Calculated properties

* 2H delafossite CuAlO$_{2}$, uniaxial strain ∥ [0001]: -4.5%: CHGNet 0.3.0 (machine-learned potential) energy relative to the unstrained cell 28.04 meV/atom, uniaxial stress, positive in tension -19.96 GPa
* KYHf2O6 (I-42m): PBE+U calculated smallest direct gap 4.260 eV
* zirconium tin nitride Zr$_{3}$Sn$_{3}$N$_{8}$ (R$\bar{3}$m, no. 166): BLYP mean electron mass 0.31 m_e
* titanium molybdenum nitride TiMoN$_{2}$ (Cc, no. 9), biaxial ε$_{∥}$ = +0.75%, (100) plane: r2SCAN meta-GGA density of states within about 0.4 eV of the Fermi level 0.377 states/eV per atom, energy relative to the unstrained cell 1.895 meV/atom, mean in-plane stress, positive in tension 4.638 GPa
* Ni (Fm-3m): r2SCAN meta-GGA density of states within about 0.2 eV of the Fermi level 1.263 states/eV per atom, mean Fermi velocity 3.478 10⁵ m/s, spin polarisation near the Fermi level -77.39 %, largest spin moment on one atom 0.734 μB; vs experiment: ordered moment 0.6 μB (for Ni, reduced to saturation at 0 K)
* AuInAl intermetallic (F$\bar{4}$3m, no. 216): SevenNet-l3i5 (machine-learned potential) lowest optical phonon at the zone centre (negative if imaginary) 120.5 cm⁻¹
* Se$_{3}$Cl$_{2}$ (P2$_{1}$/c, no. 14), uniaxial strain ∥ [100]: +2.4%: HSE06@PBE calculated band gap 2.37 eV
* galena (PbS): DFT (PBE) hole mass (harmonic mean over directions) 0.147 m_e; vs experiment: hole mass 0.1 m_e (approximate)
* ordered In$_{0.5}$Ga$_{0.5}$As (Cm, no. 8): MACE-MPA-0 (machine-learned potential) elastic Debye temperature 241.2 K
* barium lead titanium oxide BaPbTi$_{2}$O$_{6}$ (Amm2, no. 38): r2SCAN meta-GGA volume 12.8 Å³/atom
* SnGeSiSe$_{6}$ (P2, no. 3), biaxial ε$_{∥}$ = -0.8%, (100) plane: DFT (PBEsol) lattice constant a 6.868 Å, lattice constant b 7.532 Å, lattice constant c 6.904 Å, density 3.641 g/cm³, mean distance to the nearest neighbour 2.349 Å, shortest distance from Ge to its first shell of neighbours 2.374 Å
* tin sulfide SnS, sheet: HSE06 hybrid DFT (remark: doubtful) ionization energy 7.17 eV
* indium tungsten oxide In$_{6}$WO$_{12}$ (R$\bar{3}$, no. 148), under biaxial strain of +1.5% in the (0001) plane, other dimensions fixed: HSE06@PBE calculated smallest direct gap 3.572 eV
* In$_{8}$N$_{7}$Sb (Cm, no. 8): DFT (PBE) energy of formation 0.25 eV/atom
* Au$_{2}$SbAsO$_{8}$ (C2, no. 5): DFT (PBE) (remark: doubtful) lattice constant c 7.614 Å
* Y2Sc2InN5 (R3m), -1.5% uniaxial strain along [0001]: DFT (PBEsol) hole mass (harmonic mean over directions) 0.575 m_e, energy relative to the unstrained cell 3.018 meV/atom, uniaxial stress, positive in tension -4.739 GPa